{"formula": "potassium lithium copper telluride KLiCu2Te2", "sg": "P-3m1", "xc": "WC", "volume [Å³/atom]": 22.7}
{"formula": "La", "sg": "Im-3m", "case": "at a pressure of 2 GPa", "xc": "PBEsol", "volume [Å³/atom]": 32.8, "lab value": "La (Fm-3m) at ambient pressure: volume = 37.03 Å³/atom (diffraction)"}
{"formula": "lead scandium niobium oxide Pb2ScNbO6", "sg": "Pmm2", "xc": "LDA", "volume [Å³/atom]": 13.2}
{"formula": "ZnAl2SnO6", "sg": "P-3m1", "case": "+1% biaxial strain in the (0001) plane", "xc": "PBE+D3(BJ)", "volume [Å³/atom]": 11.3}